Calculated properties

According to PBEsol, TaZrCN [P4/mmm] has a volume of 11.4 Å³/atom.
According to MACE-MPA-0 (machine-learned potential), Na2MnF6 [Fm-3m] has a volume of 13.8 Å³/atom.
At the PBE level, Al3O4 [Imma] (at a pressure of 1.5 GPa) shows a volume of 9.8 Å³/atom.
When unstrained Lu2O3 (I213) is measured, the volume is 13.94 Å³/atom (diffraction). According to PBEsol, A-type Lu2O3 [P-3m1] (-0.75% (0001) biaxial strain) has a volume of 12.5 Å³/atom.
At the SevenNet-0 (machine-learned potential) level, ordered Sn0.5Ge0.5Si2N4 [Pm] (-1.5% [001] uniaxial strain) shows a volume of 11.8 Å³/atom.
Experimentally, AlAs (F-43m) has a volume of 22.67 Å³/atom (diffraction). At the PBEsol level, NaCl-type AlAs shows a volume of 18.1 Å³/atom.
According to PET-OMAD-S+D3(BJ) (machine-learned potential), ordered Hf0.5Zr0.5SSe [P-3m1] has a volume of 21.4 Å³/atom.
According to PBEsol, Co2NiPt2CuAl6 [Pmm2] has a volume of 12.7 Å³/atom.
According to PBEsol, TiMo2 [Fmmm] (+1.5% (010) biaxial strain) has a volume of 15.6 Å³/atom.
At the PBEsol level, AuCuSn2 [P-31m] (+1.2% [1-100] uniaxial strain) shows a volume of 20.5 Å³/atom.
According to MACE-MPA-0 (machine-learned potential), HfNbSiGeO8 [I-4m2] has a volume of 11.3 Å³/atom.
According to MACE-MPA-0 (machine-learned potential), ordered Zr0.75Ti0.25O2 [P-43m] has a volume of 11.3 Å³/atom.
According to GFN1-xTB (tight binding), ordered Ga1.5Al0.5O3 [Cm] (+1% (001) biaxial strain) has a volume of 11.2 Å³/atom.
According to SevenNet-l3i5 (machine-learned potential), Hf4Sn2SiGeO16 [P-4m2] has a volume of 12.4 Å³/atom.
According to PET-OMAD-S (machine-learned potential), CoAuInBi [Pmn21] has a volume of 19.9 Å³/atom.
According to GFN1-xTB (tight binding), ordered Si0.5Ge0.5 [P-3m1] (+2.4% (11-20) biaxial strain) has a volume of 23.8 Å³/atom.
At the PBE level, HfSnS4 [P-4m2] (at a pressure of 6 GPa) shows a volume of 20.5 Å³/atom.
At the PET-OMat-S (machine-learned potential) level, CoPb [Pm-3m] shows a volume of 18.2 Å³/atom.
According to LDA, Pb6C5Ge [P3m1] (remark: doubtful: this method may have relaxed the cell to another structure than the given one) has a volume of 20.2 Å³/atom.
At the WC level, Pb8S6SeTe [R-3m] (-1.5% uniaxial strain along [0001]) shows a volume of 27.3 Å³/atom.
At the PBE+U level, CrAsPO7 [P2_1] shows a volume of 13.7 Å³/atom.
At the r2SCAN level, ordered HgS0.5Se0.5 [P3m1] shows a volume of 27.9 Å³/atom.
Experiment gives YAlO3 (P63/mmc) a volume of 12.34 Å³/atom (diffraction). At the PBEsol level, YAlO3 [R32] shows a volume of 11.3 Å³/atom.
According to r2SCAN, Mg3GaAlO6 [R3m] (+1.5% [0001] uniaxial strain) has a volume of 10.9 Å³/atom.